cubic Tb4CoAg (F-43m, cubic)
functional: DFT (r2SCAN)
G-modulus: 19 GPa
elastic modulus: 51 GPa

orthorhombic iron(III) titanate (Cmcm, orthorhombic)
functional: r2SCAN+U
G-modulus: 73 GPa
elastic modulus: 193 GPa

AcHg2In (Fm-3m)
functional: r2SCAN+rVV10
G-modulus: 11 GPa
elastic modulus: 31 GPa

orthorhombic Ag2PdO2 (Immm, orthorhombic)
functional: DFT (r2SCAN)
G-modulus: 20 GPa
elastic modulus: 57 GPa

trigonal molybdenum hemicarbide (P-31m, trigonal)
functional: DFT (r2SCAN)
G-modulus: 154 GPa
elastic modulus: 398 GPa
experiment: Mo2C (Pbcn): shear modulus = 139 GPa (ultrasonic pulse-echo); Mo2C (phase not stated): Young's modulus = 533 GPa (ceramic, 298 K)

orthorhombic Ta4GaC2 (Cmcm, orthorhombic)
functional: DFT (r2SCAN)
G-modulus: 113 GPa
elastic modulus: 294 GPa

monoclinic InZr2Te4 (P2/m, monoclinic)
functional: DFT (PBEsol)
G-modulus: 18 GPa
elastic modulus: 44 GPa

tetragonal Zn2GeS4 (I-4, tetragonal)
functional: DFT (r2SCAN)
G-modulus: 31 GPa
elastic modulus: 77 GPa

La2CdGe3 (Pnma)
functional: DFT (r2SCAN)
G-modulus: 40 GPa
elastic modulus: 101 GPa

cubic Zr3Au2Al (Fd-3m, cubic)
functional: DFT (r2SCAN)
G-modulus: 45 GPa
elastic modulus: 122 GPa

monoclinic SrSn3Se4 (Pm, monoclinic)
functional: DFT (r2SCAN)
G-modulus: 15 GPa
elastic modulus: 37 GPa

rhombohedral Pr3Rh7Pd2 (R-3m, rhombohedral)
functional: DFT (r2SCAN)
G-modulus: 56 GPa
elastic modulus: 150 GPa